First-principles data

MgAlSbTe (Pna21), (320)-oriented surface by r²SCAN → surface energy 0.37 J/m2
TaRe3C2 (P-6m2) by r²SCAN → bulk modulus 374 GPa
KSbP2S6 (P1) by r2SCAN, static, by perturbation theory → powder-averaged static d 21.12 pm/V, largest static d for like polarisations 50.41 pm/V
ScGa3O5 (C2/m), temperature: 300 by r²SCAN → lattice thermal conductivity along c at 300 K by the Boltzmann equation in r2SCAN 9.45 W/(m K)
La4Ni5Cu2 (P2/m) by r²SCAN → phonon-limited resistivity at 300 K 47.5 μΩ cm
Bi4Sn3Te4 (R-3m) by r2SCAN+rVV10 → shear modulus 6 GPa, Young's modulus 18 GPa
Sc3InO6 (R3) by HSE → calculated band gap 5.66 eV
3R-CuRhO2 by GGA-PBEsol → bulk modulus 186 GPa
ordered CdSb0.25P0.75 (P21) by r2SCAN+rVV10 → net moment 0.00 μB/atom
HfZrO (Cmmm) by r2SCANh → density 10.09 g/cm³, energy above competing phases 107 meV/atom
CoFeO3 (Pnma), (021) surface by r2SCAN+U → surface energy 1.61 J/m2
NaC6 (P-6m2), (0001)-oriented surface by r²SCAN → surface energy 0.09 J/m2
aurous bromide (P4/nmm) by r²SCAN → volume 26.8 Å³/atom; vs experiment: AuBr (I41/amd): volume = 27.85 Å³/atom (diffraction)
Ba6Y2Al4O15 (P2/c) by r²SCAN → shear modulus 59 GPa, Young's modulus 150 GPa; vs experiment: Ba6Y2Al4O15 (phase not stated): shear modulus = 52.9 GPa (ceramic), Young's modulus = 132.7 GPa (ceramic)
Mg6Se5S (C2/m) by Boltzmann equation in r2SCAN → ratio of the lattice thermal conductivity in r2SCAN at 300 K in the best direction to that in the worst 1.2, lattice thermal conductivity in r2SCAN at 300 K in the worst direction 4.69 W/(m K), mean width of the phonons, as a share of their frequency, in r2SCAN at 300 K 3.2 %, mean lattice thermal conductivity at 300 K by the Boltzmann equation in r2SCAN 5.13 W/(m K)
PdPt4S5 (Cccm) by r²SCAN → density 9.30 g/cm³, energy above competing phases 1 meV/atom, cohesive energy 4.69 eV/atom
AlF3 (Fd-3m) by r²SCAN → bulk modulus 83 GPa; vs experiment: AlF3 (R-3c): bulk modulus = 53.06 GPa (powder, 295 K, diamond-anvil X-ray diffraction)
Ba2GeO3(TeO3) (P212121), temperature: 300 by Boltzmann equation in the hybrid HSE06 → mean width of the phonons, as a share of their frequency, at 300 K by the Boltzmann equation in HSE06 12.91 %
diphosphorus trisulfide (P21/c) by r2SCAN+rVV10 → shear modulus 13 GPa, Young's modulus 31 GPa
Cu2TiO4 (Imma) by r2SCAN+U → largest atomic moment 0.69 μB, magnetisation 0.00 T, lead of parallel spins over the best other order -26 meV per magnetic atom
Mo2O6·H2O (Cm) by r²SCAN → bulk modulus 48 GPa
KTi3Te6 (P-31m) by r2SCAN+rVV10 (remark: the magnetic order is undecided) → net moment 0.12 μB/atom
Cu6InB6Se6 (P-1) by r²SCAN → energy of formation -0.18 eV/atom
In16O17 (Cm) by r²SCAN → energy of formation -1.55 eV/atom
BiCdO3 (R3) by r2SCANh → volume 14.3 Å³/atom
HfTi2Nb4Mo (R-3m), (10-17) surface by r²SCAN → work function 3.63 eV
ordered Sr0.5Ca0.5O (R-3m) by HSE → calculated band gap 4.94 eV
SnTa2O6 (C2/c), gap: G0W0 by derived from HSE06, and from the Bethe-Salpeter equation (on r2SCAN's bands, from G0W0's gap), with any spin-orbit correction → photon energy of the first bright exciton, with its try's spin-orbit shift 3.54 eV
germanium(IV) oxide (Pa-3), temperature: 300, bands: hse06, carriers: electrons, doping: 19 by strained cells' levels (r2SCAN, without spin-orbit coupling) → electrons' deformation potential 13.5 eV
NbV2Si (P42/mmc), (102)-oriented surface by r²SCAN → surface energy 2.18 J/m2
Bi2SiTeO8 (P-1) by HSE → calculated band gap 4.07 eV
Zn2AuAlTe4 (Pmn21) by HSE → calculated least direct gap 1.81 eV